According to r²SCAN, fluorite NpO2 (remark: doubtful) has a K_0 of 213 GPa. In the lab, NpO2 (Fm-3m) shows a bulk modulus of 200 GPa (fluorite, high-pressure X-ray diffraction).
At the HSE level, InZnAgPd [F-43m] shows a K_0 of 109 GPa.
At the MACE-MPA-0 (machine-learned potential) level, CuAlTe2 [Ama2] shows a K_0 of 48 GPa.
At the HSE12 level, BiZr [P213] shows a K_0 of 104 GPa.
According to PET-OMat-S (machine-learned potential), AlFe2 [P-3m1] has a K_0 of 132 GPa.
According to MACE-MPA-0 (machine-learned potential), ZrCoZn5 [P4/mmm] has a K_0 of 96 GPa.
According to GGA-PBEsol, EuCu2Ga2 [P4/nmm] has a K_0 of 85 GPa.
At the PET-MAD-S 1.6+D3(BJ) (machine-learned potential) level, SnTi2Hf2S10 [C2/m] shows a K_0 of 38 GPa.
According to r²SCAN, TiNaS2 [P-3m1] has a K_0 of 67 GPa.
At the GGA-PBEsol level, CuYGeS3 [P21/m] shows a K_0 of 47 GPa.
According to GGA-PBEsol, BaSbO3 [C2/m] (remark: doubtful: the cell is unstable against strain in DFT) has a K_0 of 139 GPa.
According to HSE, Al6Ti [C2/m] has a K_0 of 91 GPa.
According to SevenNet-l3i5 (machine-learned potential), Ta2TiSiC4 [R3m] has a K_0 of 256 GPa.
At the r²SCAN level, ZnCrTi2 [P4/mmm] shows a K_0 of 140 GPa.
At the LDA level, SnNBr [R-3m] (remark: doubtful: the cell is unstable against strain in DFT) shows a K_0 of 58 GPa.
At the HSE level, Cu4CoNb [F-43m] (on the lattice of NbIrCu4) (remark: doubtful) shows a K_0 of 167 GPa.